With r²SCAN, we obtain for Ba2S3 [I41md] a theoretical maximum gap around the Fermi energy of 1.851 eV and a theoretical occupied-unoccupied gap of 1.851 eV.
With r²SCAN, we obtain for a substitutional bismuth impurity at the silicon site (BiSi) (site 2 of 3) in Sn3Si3N8 [Pm] (1 in 6) (remark: doubtful) a theoretical maximum gap around the Fermi energy of 0.259 eV.
With GGA-PBE, we obtain for diniobium pentoxide [Pbam] a theoretical maximum gap around the Fermi energy of 2.486 eV and a theoretical occupied-unoccupied gap of 2.486 eV. When Nb2O5 (phase not stated) is measured, the band gap is 3.48 eV.
Calculations on In2Al3Sb5 [Cm] with GGA-PBE yield a theoretical maximum gap around the Fermi energy of 0.333 eV and a theoretical occupied-unoccupied gap of 0.333 eV.
With GGA-PBEsol, we obtain for Rb substituting for Sr in SrAu2O4 [I41/a] (1 in 4) a theoretical maximum gap around the Fermi energy of 1.375 eV and a theoretical occupied-unoccupied gap of 0.000 eV.
Calculations on BaB6 [Pm-3m] with HSE yield a theoretical maximum gap around the Fermi energy of 0.416 eV and a theoretical occupied-unoccupied gap of 0.416 eV.
Calculations on neutral germanium on the silicon site (GeSi) (site 3 of 3) in Ge5Si3 [P3m1] (32-atom cell) with HSE yield a theoretical maximum gap around the Fermi energy of 0.794 eV and a theoretical occupied-unoccupied gap of 0.794 eV.
With PBE+D3(BJ), we obtain for α-trisilicon tetranitride [P31c] a theoretical maximum gap around the Fermi energy of 4.659 eV and a theoretical occupied-unoccupied gap of 4.659 eV. When it is measured, the optical gap is 5.6 eV (powder, diffuse reflectance edge).
With HSE, we obtain for KMgP [Cmme] (under -4.5% of biaxial strain in the (110) plane (on the ordered crystal's own axes)) a theoretical maximum gap around the Fermi energy of 2.747 eV and a theoretical occupied-unoccupied gap of 2.747 eV.
With HSE, we obtain for a zinc-for-boron substitution in c-BP (substitution level 1/27) a theoretical maximum gap around the Fermi energy of 1.475 eV and a theoretical occupied-unoccupied gap of 0.000 eV. Measurements on undoped BP (adamantine, F-43m) find a band gap of 2.0 eV (300 K).
With r2SCAN+D4, we obtain for a neutral calcium vacancy (VCa) in CaCH2O3Cl [C2/m] (32-atom cell) a theoretical maximum gap around the Fermi energy of 4.073 eV and a theoretical occupied-unoccupied gap of 4.073 eV.
Calculations on Li3SrGaTe4 [P-43m] with HSE06+D3(BJ) yield a theoretical maximum gap around the Fermi energy of 1.519 eV and a theoretical occupied-unoccupied gap of 1.519 eV.